First-principles data

We ran PBE on a neutral Ga-on-B antisite in GaB2AsSb2 (Cm) (30-atom cell) and found that its theoretical widest band gap in the vicinity of the Fermi level is 0.516 eV and its theoretical ε(lowest unoccupied) − ε(highest occupied) is 0.516 eV. When the (001) facet of rock-salt ZrN (thickness t = 9.1 Å) is calculated with WC (remark: doubtful: it includes the strain energy of another functional's geometry), the surface energy is 1.67 J/m2. Measurements on bulk MoSe2 (P63/mmc) find a smallest direct gap of 1.57 eV (300 K, A exciton transition energy, exciton binding not added). We ran optB88-vdW on a 2D slab of 3R-MoSe₂ (R3m, no. 160) (thickness of 4 layers) and found that its theoretical minimum direct band gap is 1.313 eV. We ran HSE06@PBE on a 2D slab of Sb₂S₃ (C2/m, no. 12) (1L nanosheet) and found that its valence band maximum below the vacuum level is 6.49 eV. When v_Si× in CaMgSi (Pnma, no. 62) (24-site supercell) is calculated with PBEsol, the mean radial displacement of the defect's first coordination shell (positive outward) is 0.033 Å and the maximum displacement of a host atom from its unrelaxed position is 0.094 Å. When CsRbCaZnBr₆ (F4̄3m, no. 216) is calculated with PET-MAD-S 1.6 (machine-learned potential) (remark: doubtful: the cell and its end members may not have kept one structure), the enthalpy of mixing ΔH_mix from the Fm3̄m end members Cs₂CaZnBr₆ and Rb₂CaZnBr₆ is 0.438 meV/atom. When Ru_Rh× in Ti₂Ru₃RhAl₂ (I4̄m2, no. 119) (32-site supercell) is calculated with PBE (remark: doubtful), the DOS within ~0.4 eV of EF is 0.497 states/eV per atom. We ran PBEsol on TiSnS₄ (Imma, no. 74) and found that its ΔHf is -0.83 eV atom⁻¹. We ran PBE+D3(BJ) on a neutral Sb vacancy (site 1 of 6) in Sb6SeTe8 (P1) (30-atom cell, from the pure elements) (remark: doubtful) and found that its formation enthalpy is 1.44 eV. We ran LDA on the (010) surface of PtNiGe2 (Pmc21) (17.8 Å film) and found that its WF is 4.99 eV. We ran MACE-MPA-0 (machine-learned potential) on v_Nb× in lacunar spinel GaNb₄Se₈ (relative to the pure elements, supercell of 26 atoms) and found that its formation enthalpy is 2.51 eV. When Hf_Ta in TaN (P6̄m2, no. 187) (5.56% Hf-doped, under -2.4% (0001) epitaxial strain) is calculated with PBEsol, the lattice parameter a is 2.854 Å, the unit-cell edge length c is 2.903 Å, the average distance from the impurity site to the 6 nearest atoms is 2.225 Å and the ΔV_atom/V_atom is 0.146 %. When Hf2ZrSnO8 (Cm) is calculated with SevenNet-l3i5 (machine-learned potential), the volume per atom is 14.4 Å³/atom. We ran PBEsol on Al_Ge (site 5 of 5) in Ge₅Si₇ (P3m1, no. 156) (5% Al-doped) (remark: doubtful: the moment doesn't fit the electron count, so bands are partly filled on this k-mesh) and found that its M_tot per cell is 0.555 μ_B and its highest spin magnetic moment among all atomic sites is 0.027 μ_B. When NiPtAl₁₄ (Cmmm, no. 65) is calculated with r2SCAN, the DOS within ~0.4 eV of EF is 0.333 states/eV per atom and the enthalpy of mixing ΔH_mix from the C2/m end members NiAl₇ and PtAl₇ is 1.964 meV/atom. As measured, ZrSiO4 (I41/a) has a volume of 10.09 Å³/atom (diffraction). We ran rigid-ion Morse (force field) on reidite (ZrSiO₄) (I4₁/a, no. 88) and found that its volume per atom is 9.9 Å³/atom.